Simulation summary

Measurements on ZnAs2 (P21/c) find a band gap of 1.05 eV (monoclinic, exciton optical spectroscopy). Calculations on monoclinic zinc diarsenide with HSE06 yield a computed widest gap near the Fermi level of 0.902 eV and a computed gap between filled and empty levels of 0.902 eV.
With SG4, we obtain for La6NiSn2 (space group Fm-3m) a density of states within about 0.2 eV of the Fermi level of 0.978 states/eV per atom.
Calculations on Zr substituting for Ti in TiAl7 (space group P2/m) (1 in 4) with HISS yield a density of states within about 0.4 eV of the Fermi level of 0.343 states/eV per atom.
With PBEsol, we obtain for a Ga_{In} center in cubic In1 Ni4 Pd1 (space group F-43m) (1 in every 4 substituted) a density of states within about 0.4 eV of the Fermi level of 1.163 states/eV per atom.
With HSE06, we obtain for a neutral Pd-on-Zr antisite (5-fold site) in HfZr2Pd4As4 (space group P1) (33-atom cell, from the pure elements) (remark: doubtful: it includes the strain energy of another functional's geometry) a formation energy of 2.9 eV.
With PBEsol, we obtain for orthorhombic Au3 Ge1 Y2 (space group Pmm2) a density of states within about 0.4 eV of the Fermi level of 0.482 states/eV per atom.
With HSE06, we obtain for a neutral Ga vacancy (4-fold site) in In2Ga4N5As (space group P3) (36-atom cell) a computed gap between filled and empty levels of 0.672 eV, a net spin moment of the cell of 3 μB and a largest spin moment on one atom of 0.655 μB.
Calculations on the (11-20) face of rhombohedral Rb1 Sb1 Te2 (space group R3m) (8.9 Å thick film) with TASK yield an electron affinity of 2.1 eV.